Computed values

ordered CaTe0.5Se0.5 [R-3m] by HSE06 -> theoretical least direct gap 3.29 eV, theoretical band gap with spin-orbit coupling 2.03 eV, theoretical least direct gap with spin-orbit coupling 3.17 eV
Cs2RbCu2F7 [I4/mmm] by HSE06 -> theoretical least direct gap 3.83 eV
C14H12MnN2O4S [P-1] by HSE06 -> theoretical least direct gap 3.03 eV
LiMgP [Pnma] by HSE06 -> theoretical least direct gap 2.16 eV, theoretical band gap with spin-orbit coupling 2.15 eV; vs lab value: LiMgP (cubic MgAgAs type (C1b, half-Heusler), F-43m): band gap 2.3 eV (powder, 300 K, UV-Vis diffuse reflectance)